Calculated properties

* Sr3Al3Si2SbO14 (P321): TASK (remark: doubtful) mh* (harmonic average over directions) 5.191 m0
* Rh3Pt4 (Immm), uniaxially strained by -2.4% along [001]: DFT-PBEsol average volume per atom 14.2 A^3/atom
* MnAl (Imma), spins ferromagnetic: DFT-r2SCAN theoretical band gap 0.00 eV
* C12H4I4Se2S4 (P-1), pressurized to 6 GPa: ωB97X theoretical min. direct gap 3.695 eV
* Cd3BeS2Te2 (Pm), +1.5% biaxial (001) strain at constant perpendicular cell length: DFT-HSE06 electron effective mass m* 0.17 m0
* UFeGa5 (I4/mmm): DFT-PBEsol average volume per atom 16.7 A^3/atom
* Fe2CoGe (F-43m), -2% (110) biaxial strain: PBEsol+DMFT largest long-lived d-shell local moment in the paramagnetic state 2.416 μB, largest instantaneous d-shell magnetic moment 2.652 μB
* Ge2SnTiO6 (Fm-3m): DFT-r2SCAN (remark: doubtful) mh* (harmonic average over directions) 1.385 m0
* Cd2BiPO6 (Cmc2_1): B3LYP theoretical min. direct gap 4.405 eV
* La5As4Sb (Immm): MS-PBEl near-Fermi-level density of states (DOS, window half-width ≈ 0.2 eV) 0.085 states/eV per atom
* Sn5SiGe6 (P3m1): PET-OMAD-S (machine-learned potential) average volume per atom 27.3 A^3/atom
* cesium uranate (Cmmm): DFT-r2SCAN heat of formation -2.74 eV atom⁻¹ [experiment: Cs2UO4 (I4/mmm): formation enthalpy = -461 kcal/mol (298 K)]
* Rh (Fm-3m), +1% biaxial strain in the (110) plane: MEAM (force field) total energy per atom referenced to zero strain 4.708 meV/atom, half-trace of the in-plane stress tensor (compression negative) 5.418 GPa
* CaMnRuSi2 (I-4m2), spiral order, spins rotating in 120° steps: DFT-PBEsol net magnetic moment μ 0.00 Bohr magnetons per atom
* aluminum (R-3m): DFT-r2SCAN average volume per atom 16.0 A^3/atom [experiment: Al (Fm-3m): volume = 16.41 Å³/atom (diffraction)]
* C18H10Se4 (P-1): r2SCAN+D3(BJ) theoretical band gap 0.65 eV
* TaZnCd2In3 (C2/m): DFT-r2SCAN crystal density 8.910 g cm⁻³, average nearest-neighbour interatomic distance 2.959 Å, a 10.20 Å, b lattice parameter 6.005 Å, length of lattice vector c 5.989 Å, conventional unit-cell parameter β 124.0 degrees
* HfPt2Se5Te (P3m1), +1.5% (0001) biaxial strain: r2SCAN+rVV10 a 3.815 Å, length of lattice vector c 16.81 Å, crystal density 8.550 g cm⁻³, average nearest-neighbour interatomic distance 2.599 Å, smallest first-neighbour distance of hafnium 2.661 Å, distance from hafnium to the furthest atom in its first coordination sphere 2.874 Å
* Au2Al2C3 (R3m): DFT-r2SCAN average volume per atom 13.4 A^3/atom
* C4H6N2S2Si (Pmmn): HSE06+D3 theoretical band gap 4.84 eV
* AuCuSb2O2Se2 (P-4m2): DFT-r2SCAN (remark: doubtful: the gap is so narrow that the bands may be crossed or inverted) theoretical min. direct gap 0.703 eV
* Ca4Sn3O10 (I4/mmm): mBEEF electron effective mass m* 0.34 m0
* Sc2MnGa (P4/mmm): DFT-r2SCAN average volume per atom 19.0 A^3/atom
* NbMoPtAl5 (Pmm2): DFT-PBEsol (remark: without LO-TO splitting) maximum zone-center phonon frequency (no LO-TO splitting) 384 cm⁻¹